Computed values

cesium chloride (P63/mmc, No. 194) by GW (G0W0@PBE) → calculated bandgap energy 7.19 eV [lab value: CsCl (Pm-3m): band gap = 8.2 eV]
SnTe2 (Fd-3m) by SCAN → ΔEf -0.05 eV atom⁻¹
intermetallic VCo2Sn (Fm-3m, No. 225) by GGA-PBE → lattice parameter a 6.021 angstrom, crystallographic density Dx 8.751 g cm⁻³, average nearest-neighbor distance 2.607 angstrom [lab value: a = 5.98 Å]
Ga3InSe3S (P3m1, No. 156), (0001) biaxial strain, ε = -2% by PBE+D3(BJ) → calculated minimum direct band gap 1.150 eV
Li4SnH4 (lithium tin hydride) (I4/m, No. 87), lattice fixed to that of Li4VH4 by GGA-PBEsol (remark: doubtful) → average nearest-neighbor distance 1.886 angstrom
Co2HfSi2 (cobalt hafnium silicide) (I4/mmm, No. 139) by GGA-PBEsol → lattice parameter a 3.689 angstrom, cell parameter along the c axis 9.522 angstrom, crystallographic density Dx 9.035 g cm⁻³, average nearest-neighbor distance 2.342 angstrom, shortest Hf–neighbor distance in the first coordination shell 2.853 angstrom, d_max from Hf to its first coordination shell 3.011 angstrom
germanium, ultrathin sheet by HSE06 (remark: doubtful: this k-mesh is coarse for a metal) → work function φ 5.19 eV
α-tungsten trioxide (P4/ncc, No. 130), +3.6% biaxial (001) strain at constant perpendicular cell length by WC (remark: doubtful) → electron effective mass 0.23 mₑ [lab value: unstrained WO3 (P21/c): electron mass = 0.9 m_e (298 K, approximate value)]
Ni3PtGe2Si2 (Pm, No. 6) by GGA-PBEsol → near-Fermi-level density of states (DOS, window half-width ≈ 0.2 eV) 0.336 states/eV per atom
VSnSe4 (vanadium tin selenide) (P-3m1, No. 164), uniaxially strained by +2% along [11-20] by PBE+D3(BJ) → net magnetization 0.19 μB/atom
SnSi4C5 (P3m1, No. 156), +1.6% biaxial (0001) strain at constant perpendicular cell length by GW (G0W0@PBE) → calculated bandgap energy 1.44 eV
alpha-lithium oxide by LDA → V/N 7.6 Å3/atom [lab value: volume = 8.18 Å³/atom (diffraction)]
Al2SbAs (Pmn21, No. 31) by GGA-PBE → softest optical mode frequency at q = 0 (negative if unstable) 63.47 cm^-1
Al5PSb4 (R3m, No. 160) by PET-OMat-S (machine-learned potential) (remark: without LO-TO splitting) → highest-frequency Γ mode without LO–TO splitting 410 cm^-1
InGa3Sb4 (P3m1), -3% biaxial strain in the (0001) plane by GGA-PBEsol → strain perpendicular to the (0001) plane 1.494 %
Ba2ZnN2 (I4/mmm), -2% biaxial strain in the (100) plane by r²SCAN (remark: doubtful) → directional harmonic mean hole mass ⟨1/mh*⟩⁻¹ 0.712 mₑ
InGaAlP3 (indium gallium aluminum phosphide) (P3m1, No. 156) by GFN1-xTB (tight binding) → Hill shear modulus 33.36 GPa, Hill-averaged Young's modulus 86.45 GPa, elastic stiffness constant C11 119.9 GPa, elastic stiffness constant C12 48.14 GPa, elastic stiffness constant C13 41.36 GPa, elastic stiffness constant C33 134.0 GPa
tungsten mononitride (P63/mmc, No. 194) by GGA-PBEsol → ΔEf -0.03 eV atom⁻¹ [lab value: WN (δ, WC-type, P-6m2): formation enthalpy = -24.5 kJ/mol (298 K)]
Bi2Te3, sheet by HSE06 → calculated bandgap energy 1.46 eV
HfPtPd2Ge2 (hafnium platinum palladium germanide) (P2/m, No. 10) by GGA-PBE → near-Fermi-level density of states (DOS, window half-width ≈ 0.4 eV) 0.558 states/eV per atom
Zr2GeO6 (Immm, No. 71) by GGA-PBE (remark: doubtful: it includes the strain energy of another functional's geometry) → ΔEf -2.48 eV atom⁻¹
PZT 50/50 (P4/mmm, No. 123) by HSE06 → calculated bandgap energy 2.87 eV
MnFePtAl (F-43m) by HSE06 → largest local spin magnetic moment μ_spin 3.737 μB
PbSiO4 (I-4m2) by PBE0@PBE → calculated bandgap energy 2.23 eV